First-principles data

r2SCAN gives Co2NiAl in P4/mmm (-3% uniaxial strain along [110], other dimensions held) a lowest zone-center optical phonon frequency (negative if imaginary) of 189.5 cm^-1.
r2SCAN predicts that TlCu₃O₂ in P2 (at 20 GPa) (remark: without LO-TO splitting) has an ω_max(Γ) of 701 cm^-1.
GW (G₀W₀@PBEsol) predicts that GaAl₂N₃ in I4̄m2 ((001) plane strained biaxially by -3%) has a theoretical bandgap of 4.4 eV. In experiments on GaAl2N3 (alloy, P63mc), the band gap is 4.87 eV (film, optical transmittance and reflectance).
PBEsol predicts that SrCuPF in P4/nmm (on the lattice of SrCuAsF) has a DOS near EF (about ±0.2 eV) of 0.344 states/eV per atom.
HSE12s gives Ta₃Mo₃Ge₂Si in P6̄2m a DOS near EF (about ±0.2 eV) of 0.253 states/eV per atom.
PBEsol predicts that ZrMoN in P4/nmm (uniaxial [110] strain of -1%) has an intrinsic resistivity at 300 K of 17 μΩ·cm.
PBEsol predicts that HfCuSn in F4̄3m has a mean atomic volume of 19 Å³ per atom.
AM05 gives BaCaZn₂In₂ in P3̄m1 a DOS near EF (about ±0.2 eV) of 0.431 states/eV per atom.
r2SCAN gives BaMgAu₂Zn in I4̄m2 a mean atomic volume of 24 Å³ per atom.
r2SCAN gives Hf₂Pt₃ in I4/mmm a DOS near EF (about ±0.2 eV) of 0.415 states/eV per atom.
r2SCAN predicts that BeCdSe₂ in Cm ((010) plane strained biaxially by -0.75%) has a static dielectric constant κ of 9.
r2SCAN predicts that Nb₃Co₂In₃ in P6̄2m has a lowest zone-center optical phonon frequency (negative if imaginary) of 93.69 cm^-1.
HISS gives Al2Se5 in I4/m (+1% biaxial strain in the (001) plane, other dimensions held) a theoretical bandgap of 2.6 eV.
WC gives ordered Ga₀.₅Al₀.₅N in Cm (uniaxial [100] strain of +1.5%) a theoretical bandgap of 2.9 eV.
PET-OMat-S (machine-learned potential) predicts that Zr3Hf3Ge2Si in P-62m has an arithmetic mean of the Voigt and Reuss shear moduli of 65.44 GPa, a Young's modulus (Voigt–Reuss–Hill average) of 167.2 GPa, an elastic constant C11 of 214.3 GPa, an elastic constant C12 of 85.98 GPa, an elastic constant C13 of 92.44 GPa and an elastic constant C33 of 165.6 GPa.
rVV10 gives AlBr₂ in C2/m (remark: doubtful: it relaxed to a cell whose proportions differ from the given one's by over 8%; without LO-TO splitting) an ω_max(Γ) of 453 cm^-1.